Computed values

crystal; symmetry; theory; bulk modulus [GPa]; experiment
BiSbSe2Te; C2/m; PET-OMAD-S+D3(BJ) (machine-learned potential); 47; BiSbSe2Te (alloy, R-3m): bulk modulus 46.5 GPa (high-pressure X-ray diffraction)